Crystal  Space group  System  Functional  Remark  Average volume per atom [A^3/atom]  expt.
Al  Im-3m  at 10 GPa  PET-OMat-S (machine-learned potential)  -  15.1  Al (Fm-3m) at ambient pressure: volume = 16.41 Å³/atom (diffraction)
Sn3Si2C3  Fmm2  -  DFT-r2SCAN  doubtful: it relaxed to a cell whose proportions differ from the given one's by over 8%  17.6  -
PbGeSi4N8  I-4  -  DFT-PBEsol  -  11.0  -
Sc2InGa2N5  P-1  -  SevenNet-l3i5+D3(BJ) (machine-learned potential)  -  11.0  -
UNi4Al  F-43m  -  DFT-PBEsol  -  13.0  -
Ca2Co2N3  C2/m  at 10 GPa  PET-OMat-S (machine-learned potential)  -  11.8  -
Mg6Si2NF  Fm-3m  biaxially strained by -1.6% in the (111) plane  DFT-r2SCAN  -  15.1  -
La4Ag2PbGa  R-3m  uniaxial strain ε = +2.4% along [11-20]  DFT-r2SCAN  -  28.9  -
AlMo3  Fm-3m  -  DFT-PBEsol  -  15.1  -
copper aluminum ditelluride  I-42d  -  PET-OMAD-S (machine-learned potential)  -  27.0  -
silver dicyanamide  Cmcm  uniaxial strain ε = -1% along [001]  DFT-r2SCAN  -  14.3  unstrained AgC2N3 (Pnma): volume = 14.53 Å³/atom (diffraction)
Zr6FeBi2  P-62m  -  DFT-r2SCAN  -  22.1  -
stannite CZTS  -  uniaxial strain ε = +1.5% along [110]  BEEF-vdW  -  21.0  unstrained Cu2ZnSnS4 (I-4): volume = 20.02 Å³/atom (293 K, diffraction)
PdPt5  C2/m  -  DFT-PBEsol  -  14.9  -
silicon carbide  P-4m2  biaxially strained by +1% in the (001) plane  MS2  -  10.7  unstrained SiC (24-layer polytype, R3m): volume = 10.37 Å³/atom (diffraction)
Nb8Fe  I4/mmm  -  DFT-r2SCAN  -  17.1  -